Simulation summary

Formula, Space group, Case, measured, Theory, Remark, Result
Ti2CuPd5, I4/mmm, -1.2% biaxial strain in the (001) plane, -, r2SCAN meta-GGA, -, lattice constant a 5.481 Å; lattice constant c 7.644 Å; density 10.00 g/cm³; mean distance to the nearest neighbour 2.721 Å; shortest distance from Pd to its first shell of neighbours 2.721 Å; longest distance from Pd to its first shell of neighbours 2.740 Å
SiO2, P21/c, -1.5% biaxial strain in the (100) plane, "unstrained SiO2 (amorphous, fused quartz fiber): density = 2.2 g/cm³", r2SCAN meta-GGA, -, lattice constant a 8.561 Å; lattice constant b 4.925 Å; lattice constant c 9.878 Å; density 2.318 g/cm³; mean distance to the nearest neighbour 1.610 Å; shortest distance from O to its first shell of neighbours 1.609 Å
Lu1 Na1 O2, P6₃/mmc, -, -, r2SCAN meta-GGA, -, lattice constant a 3.307 Å; lattice constant c 11.18 Å; density 7.216 g/cm³; mean distance to the nearest neighbour 2.304 Å; shortest distance from O to its first shell of neighbours 2.235 Å; longest distance from O to its first shell of neighbours 2.512 Å
BCl, P42/nmc, at 2 GPa, "BCl (P42/nmc) at ambient pressure: a = 8.09, c = 5.45 Å (single crystal, single-crystal X-ray diffraction), density = 1.724 g/cm³ (single crystal, X-ray density, single-crystal X-ray diffraction)", HSE06+D3, -, lattice constant a 7.801 Å; lattice constant c 5.158 Å; density 1.958 g/cm³; mean distance to the nearest neighbour 1.690 Å; shortest distance from B to its first shell of neighbours 1.672 Å; longest distance from B to its first shell of neighbours 1.707 Å
Sc2InN3, P-3m1, -3.6% biaxial strain in the (0001) plane, -, r2SCAN meta-GGA, -, lattice constant a 3.123 Å; lattice constant c 7.980 Å; density 6.079 g/cm³; mean distance to the nearest neighbour 2.225 Å; shortest distance from Sc to its first shell of neighbours 2.209 Å; longest distance from Sc to its first shell of neighbours 2.234 Å
Cs2TlVSe4, I-42m, at 2 GPa, -, r2SCAN meta-GGA, -, lattice constant a 8.309 Å; lattice constant c 7.586 Å; density 5.308 g/cm³; mean distance to the nearest neighbour 2.662 Å; shortest distance from Tl to its first shell of neighbours 3.002 Å; longest distance from Tl to its first shell of neighbours 3.002 Å
Ag1 Al1 Co2, P3m1, -1% [11̄00] uniaxial strain, -, r2SCAN meta-GGA, -, lattice constant a 2.694 Å; lattice constant c 8.451 Å; density 7.844 g/cm³; mean distance to the nearest neighbour 2.513 Å; shortest distance from Ag to its first shell of neighbours 2.694 Å; longest distance from Ag to its first shell of neighbours 2.804 Å
Mg1 Rh6 Si4, P6̄m2, -, -, r2SCAN meta-GGA, -, lattice constant a 6.985 Å; lattice constant c 3.651 Å; density 8.117 g/cm³; mean distance to the nearest neighbour 2.445 Å
Au2 Hg1 S3 Si1 Te1, Cm, -, -, r2SCAN meta-GGA, -, lattice constant a 9.116 Å; lattice constant b 7.723 Å; lattice constant c 7.179 Å; density 6.925 g/cm³; mean distance to the nearest neighbour 2.305 Å; β of the conventional cell 126.6 °
Al4 Co1 Cu1 Ta4, Amm2, -, -, r2SCAN meta-GGA, -, lattice constant a 4.020 Å; lattice constant b 4.020 Å; lattice constant c 18.91 Å; density 10.37 g/cm³; mean distance to the nearest neighbour 2.668 Å
Sn3S2Se4, P3m1, -, -, r2SCAN+D3(BJ), -, lattice constant a 3.771 Å; lattice constant c 18.40 Å; density 5.394 g/cm³; mean distance to the nearest neighbour 2.655 Å; shortest distance from Sn to its first shell of neighbours 2.607 Å; longest distance from Sn to its first shell of neighbours 2.698 Å
As1 Cs1, Cmcm, -, -, r2SCAN meta-GGA, -, lattice constant a 5.622 Å; lattice constant b 12.87 Å; lattice constant c 4.329 Å; density 4.408 g/cm³; mean distance to the nearest neighbour 3.136 Å
Ag1 Au1 Cu1 Sb1 Te4, P222, -, -, DFT (PBEsol), -, lattice constant a 5.861 Å; lattice constant b 5.895 Å; lattice constant c 5.956 Å; density 8.074 g/cm³; mean distance to the nearest neighbour 2.720 Å
rutile GeO₂, -, (110) in-plane biaxial strain of -2.25%, "unstrained GeO2 (P42/mnm): a = 4.396 Å (298 K, X-ray powder diffraction); unstrained GeO2 (tetragonal, P42/mnm): density = 6.24 g/cm³", r2SCAN meta-GGA, -, lattice constant a 4.379 Å; lattice constant c 2.806 Å; density 6.462 g/cm³; mean distance to the nearest neighbour 1.850 Å; shortest distance from Ge to its first shell of neighbours 1.839 Å; longest distance from Ge to its first shell of neighbours 1.918 Å
TiMoC2, R3m, -, -, r2SCAN meta-GGA, -, lattice constant a 3.005 Å; lattice constant c 15.75 Å; density 6.788 g/cm³; mean distance to the nearest neighbour 2.146 Å
Cu4 Fe1 S4, I4̄2m, under 4.5 GPa pressure, -, r2SCAN meta-GGA, -, lattice constant a 5.251 Å; lattice constant c 10.36 Å; density 5.093 g/cm³; mean distance to the nearest neighbour 2.251 Å; shortest distance from Cu to its first shell of neighbours 2.242 Å; longest distance from Cu to its first shell of neighbours 2.271 Å
Li6 S2 Se1, I4/mmm, -, -, DFT (PBEsol), -, lattice constant a 4.064 Å; lattice constant c 17.29 Å; density 2.148 g/cm³; mean distance to the nearest neighbour 2.478 Å
In2 S1 Se1, P2/m, -, -, HSE06 hybrid DFT, -, lattice constant a 4.935 Å; lattice constant b 4.043 Å; lattice constant c 10.78 Å; density 5.264 g/cm³; mean distance to the nearest neighbour 2.561 Å; β of the conventional cell 91.38 °
AgCuAl2, Pmmm, -, -, DFT (PBEsol), -, lattice constant a 2.765 Å; lattice constant b 2.877 Å; lattice constant c 7.380 Å; density 6.377 g/cm³; mean distance to the nearest neighbour 2.633 Å
chalcopyrite ZnSiAs₂, I4̄2d, -, "a = 5.612, c = 10.887 Å (chalcopyrite, single crystal, 300 K, X-ray Bond method), density = 4.69 g/cm³ (chalcopyrite, pycnometric)", r2SCAN meta-GGA, -, lattice constant a 5.606 Å; lattice constant c 10.93 Å; density 4.706 g/cm³; mean distance to the nearest neighbour 2.387 Å; mean distance from As to its 4 nearest neighbours 2.408 Å
Cu1 O3 Si1, Pmma, -, "a = 8.774, b = 2.833, c = 4.636 Å (orthorhombic, CuGeO3 type, powder, standard setting, X-ray diffraction, on the paper's own axes)", r2SCAN+rVV10, not the ground state, lattice constant a 8.569 Å; lattice constant b 2.831 Å; lattice constant c 4.618 Å; density 4.140 g/cm³; mean distance to the nearest neighbour 1.684 Å
Mg3 S4 Te2 Zn3, P3m1, -, -, r2SCAN meta-GGA, -, lattice constant a 4.064 Å; lattice constant c 20.32 Å; density 3.729 g/cm³; mean distance to the nearest neighbour 2.442 Å
Cu1 Nb2, Fmmm, -, -, DFT (PBEsol), -, lattice constant a 3.460 Å; lattice constant b 4.121 Å; lattice constant c 13.04 Å; density 8.905 g/cm³; mean distance to the nearest neighbour 2.690 Å
CuAu-ordered GaAlAs₂, P4̄m2, -, -, r2SCAN meta-GGA, -, lattice constant a 4.014 Å; lattice constant c 5.665 Å; density 4.486 g/cm³; mean distance to the nearest neighbour 2.455 Å; shortest distance from Al to its first shell of neighbours 2.453 Å; longest distance from Al to its first shell of neighbours 2.453 Å
B19′ NiTi, -, +1% [100] uniaxial strain, "NiTi (B19' monoclinic martensite, P21/m): a = 2.88, b = 4.115, c = 4.654 Å (100 K, synchrotron powder XRD, on the paper's own axes); unstrained NiTi (low-temperature phase, P21/m): density = 6.45 g/cm³ (Nitinol, near-equiatomic)", DFT (PBEsol), -, lattice constant a 2.911 Å; lattice constant b 3.950 Å; lattice constant c 4.843 Å; density 6.636 g/cm³; mean distance to the nearest neighbour 2.508 Å; shortest distance from Ni to its first shell of neighbours 2.508 Å
Cl1 H6 I1 O2, R3m, (0001) in-plane biaxial strain of -2%, -, HSE06+D3, -, lattice constant a 4.858 Å; density 2.314 g/cm³; mean distance to the nearest neighbour 1.230 Å; shortest distance from I to its first shell of neighbours 2.263 Å; longest distance from I to its first shell of neighbours 2.263 Å; strain normal to the (0001) plane 3.464 %
wurtzite MgTe, P63mc, -, "a = 4.529, c = 7.345 Å (wurtzite), density = 3.86 g/cm³ (wurtzite, calculated density)", r2SCAN meta-GGA, -, lattice constant a 4.577 Å; lattice constant c 7.456 Å; density 3.730 g/cm³; mean distance to the nearest neighbour 2.799 Å; shortest distance from Mg to its first shell of neighbours 2.799 Å; longest distance from Mg to its first shell of neighbours 2.805 Å
cubic antiperovskite Mg₃NSb, -, -, -, r2SCAN meta-GGA, -, lattice constant a 4.339 Å; density 4.241 g/cm³; mean distance to the nearest neighbour 2.349 Å; mean distance from Mg to its 2 nearest neighbours 2.170 Å
Al1 Ti2 W1, P4/mmm, -, -, r2SCAN meta-GGA, -, lattice constant a 3.248 Å; lattice constant c 6.103 Å; density 7.905 g/cm³; mean distance to the nearest neighbour 2.737 Å
tetragonal PbTiO₃, P4mm, -, "a = 3.9 Å (tetragonal perovskite, ceramic, 300 K, powder XRD), density = 7.9 g/cm³ (single crystal)", r2SCAN meta-GGA, -, lattice constant a 3.868 Å; density 7.721 g/cm³; mean distance to the nearest neighbour 1.995 Å; shortest distance from Pb to its first shell of neighbours 2.497 Å; longest distance from Pb to its first shell of neighbours 2.802 Å
Co2 Ge2 Zr1, I4/mmm, -, -, r2SCAN meta-GGA, -, lattice constant a 3.794 Å; lattice constant c 9.983 Å; density 8.191 g/cm³; mean distance to the nearest neighbour 2.418 Å; shortest distance from Zr to its first shell of neighbours 2.947 Å; longest distance from Zr to its first shell of neighbours 3.135 Å
Ca2LaNbO6, R3, -, -, r2SCAN meta-GGA, -, lattice constant a 5.771 Å; lattice constant c 14.96 Å; density 4.708 g/cm³; mean distance to the nearest neighbour 2.101 Å; shortest distance from Nb to its first shell of neighbours 1.951 Å; longest distance from Nb to its first shell of neighbours 2.085 Å